Compound & Symmetry & Case & Theory & Bulk modulus [GPa] & lab value \\
\hline
LaPtZn2 & Cmcm & no spin & DFT-r2SCAN & 80 & - \\
Cr$_{4}$AlGeC$_{2}$ & P$\bar{6}$m2 & - & DFT-r2SCAN & 116 & - \\
zinc blende MnTe & - & - & r2SCAN+rVV10 & 42 & MnTe (F-43m): bulk modulus = 37 GPa (film, from Brillouin-scattering elastic constants) \\
TiNbBO & Cmcm & - & DFT-PBE & 236 & - \\
K3ScV2O8 & P-3m1 & - & r2SCAN+rVV10 & 60 & - \\
LiAl$_{2}$SbO$_{6}$ & R3 & - & DFT-r2SCAN & 175 & - \\
B2 LaZn & - & - & DFT-PBE & 47 & - \\
AlSbO$_{2}$F$_{4}$ & P2$_{1}$/c & - & DFT-r2SCAN & 59 & - \\
ScGa2 & Imma & - & DFT-r2SCAN & 90 & - \\
LuBi$_{2}$O$_{4}$Br & P4/mmm & - & r2SCAN+rVV10 & 82 & - \\
KNi$_{2}$AlO$_{6}$ & P$\bar{3}$1m & - & r2SCAN+rVV10 & 76 & - \\
Ho$_{5}$O$_{5}$Br$_{3}$Cl$_{2}$ & C2/m & - & r2SCAN+rVV10 & 42 & - \\